Computed values

| crystal | space group | case | method | remark | result | measured |
|---|---|---|---|---|---|---|
| ThCr2Si2-type BaRu2As2 | I4/mmm, #139 | -0.75% (001) biaxial strain | PBE | - | unit-cell edge length a 4.163 Å; c lattice constant 12.45 Å; ρ 7.529 g cm⁻³; nearest-neighbor distance averaged over all atoms 2.642 Å; minimum first-shell coordination distance d_min of Ba 3.479 Å; distance from barium to the furthest atom in its first coordination sphere 4.372 Å | unstrained BaRu2As2 (ThCr2Si2-type tetragonal, I4/mmm): a = 4.152, c = 12.25 Å (300 K, powder XRD) |
| Hf4Ge3Sn | R3m | - | PET-MAD-S 1.6 (machine-learned potential) | doubtful: it relaxed to a cell whose proportions differ from the given one's by over 8%; without LO-TO splitting | highest phonon wavenumber at q = 0 (without LO–TO splitting) 250 cm⁻¹ | - |
| LaCuS2 | P21/c, #14 | at a pressure of 8 GPa | B3LYP | - | calculated E_gap 2.52 eV | - |
| BaAl2SnO6 | I-42m, #121 | - | MACE-MPA-0+D3(BJ) (machine-learned potential) | - | ΔHf -2.55 eV/atom | - |
| AlGaN2 | P4/mmm, #123 | - | PET-OMat-S (machine-learned potential) | - | elastic stiffness c44 228.7 GPa | - |
| InLiO | P4/mmm | - | SevenNet-0 (machine-learned potential) | - | arithmetic mean of the Voigt and Reuss shear moduli 28.72 GPa; Young's modulus (Voigt–Reuss–Hill average) 74.54 GPa; highest phonon frequency at q = 0 for the cell used in the calculation 375.8 cm⁻¹ | - |
| Ga2AlBN4 | Cm, #8 | - | HSE06@PBE | - | calculated smallest valence-to-conduction band gap at the same k-point 3.936 eV | - |
| NaFeNb2O6 | P4/mmm | at 2.5 GPa | PBE | - | total magnetic moment per atom 0.32 μB per atom | - |
| CoCuIr4O8 | F-43m, #216 | - | MACE-MPA-0 (machine-learned potential) | without LO-TO splitting | highest phonon wavenumber at q = 0 (without LO–TO splitting) 483 cm⁻¹ | - |
| SrTiO2Se | Pmm2 | - | PET-OMat-S (machine-learned potential) | - | softest optical mode frequency at q = 0 (negative if unstable) -114.1 cm⁻¹ | - |
| CdZnAs2S7 | C2, #5 | lattice fixed to that of CdZnV2S7 | PBEsol | - | nearest-neighbor distance averaged over all atoms 2.224 Å; ⟨dNN⟩ (As site, 4-fold coordination) 2.449 Å | - |
| LiCoF4 | P21/c, #14 | - | MACE-MPA-0 (machine-learned potential) | not the ground state | softest optical mode frequency at q = 0 (negative if unstable) 73.66 cm⁻¹ | - |
| MgNb2O6 | Cmmm, #65 | - | SevenNet-0 (machine-learned potential) | without LO-TO splitting | highest phonon wavenumber at q = 0 (without LO–TO splitting) 800 cm⁻¹ | MgNb2O6 (Pbcn): highest zone-centre phonon 906.8 cm⁻¹ (powder, doped, Raman) |
| TiNiAl2 | Fm-3m | - | PBE | - | ΔHf -0.32 eV/atom | - |
| B6N5As | Amm2 | - | PBE+D3(BJ) | - | density of states within about 0.4 eV of the Fermi energy 0.091 states/eV per atom | - |
| VW2N3 | Amm2, #38 | sheared by +6.75% between the [010] and [100] axes | PBEsol | - | density of states within about 0.2 eV of the Fermi energy 0.497 states/eV per atom | - |